Computed values

orthorhombic caesium lead bromide(010), 9.3 Å thick film by PBE → ionization potential (IP) 5.99 eV; vs expt.: CsPbBr3 (orthorhombic perovskite, Pnma): ionisation energy 6.53 eV (film, UPS with fitted band onset)
monoclinic ZrTiSeS5 (space group No. 6), 2D sheet, 2-layer by LDA (remark: doubtful) → ionization potential (IP) 5.96 eV
orthorhombic InGa2As3(010) (space group No. 36), 10.6 Å thick film by HSE06@PBE → ionization potential (IP) 5.22 eV
SiO2, (110) film, about 11 Å thick, with S for the outermost O by LDA → ionization potential (IP) 7.22 eV
cubic aluminium nitride(110) (space group No. 216), 9.3 Å thick film by r²SCAN → ionization potential (IP) 5.84 eV; vs expt.: AlN (P63mc): ionisation energy 9.5 eV (air-exposed epitaxial film, unchanged after sputter and anneal, synchrotron ARUPS)
titanium(IV) oxide(B), (100) slab, 5.9 Å thick film by rev-vdW-DF2 → ionization potential (IP) 8.09 eV; vs expt.: TiO2 (anatase, I41/amd): ionisation energy 7.3 eV (valence band maximum relative to vacuum)
beta-gallium monoselenide (space group No. 194), 2D sheet, 4-layer by r²SCAN → ionization potential (IP) 5.50 eV; vs expt.: GaSe (phase not stated): ionisation energy 5.4 eV
tetragonal BeZnO2(110) (space group No. 122), 7.6 Å thick film by PBE → ionization potential (IP) 6.24 eV